First-principles data

At the r²SCAN+D3(BJ) level, YCuSe2 (P2/m) shows a volume per atom of 22.6 Å³ per atom.
At the optB86b-vdW level, delta-SnAu (P6₃/mmc) shows a volume per atom of 23.3 Å³ per atom. Experimentally, SnAu (P63/mmc) has a volume of 22.35 Å³/atom (diffraction).
At the PET-MAD-S 1.6+D3(BJ) (machine-learned potential) level, trigonal indium gallium aluminum arsenide (InGaAlAs₃) (P3m1) ([0001] axis strained uniaxially by -3%) shows a volume per atom of 23.9 Å³ per atom.
At the HSEsol level, tetragonal tin lead germanide (Sn₈PbGe) (P4/m) shows a volume per atom of 25.9 Å³ per atom.
According to EAM (force field), tetragonal Ta₈Al intermetallic (I4/mmm) ((001) plane strained biaxially by -0.5%) has a volume per atom of 18.0 Å³ per atom.
According to MACE-MPA-0 (machine-learned potential), monoclinic vanadium titanium molybdenum silicide (V₂TiMoSi₄) (Pm) has a volume per atom of 13.6 Å³ per atom.
At the PET-OMat-S (machine-learned potential) level, orthorhombic titanium arsenide (Ti₃As₄) (Pnma) shows a volume per atom of 18.6 Å³ per atom.
At the DFT (LDA) level, trigonal zirconium titanium bismuth antimonide (Zr₃TiBi₂Sb₂) (P3m1) shows a volume per atom of 23.7 Å³ per atom.
According to OFR2, cubic indium tin antimonide (InSnSb) (F-43m) has a volume per atom of 30.0 Å³ per atom.
At the DFT-r2SCAN level, Co2B (I4/mcm) shows a volume per atom of 8.6 Å³ per atom. In the lab, it shows a volume of 8.85 Å³/atom (diffraction).
At the r²SCANh level, orthorhombic ordered HgSe₀.₅S₀.₅ (Cmmm) shows a volume per atom of 28.9 Å³ per atom.
At the DFT-r2SCAN level, PdCu2In (P4/mmm) shows a volume per atom of 14.6 Å³ per atom.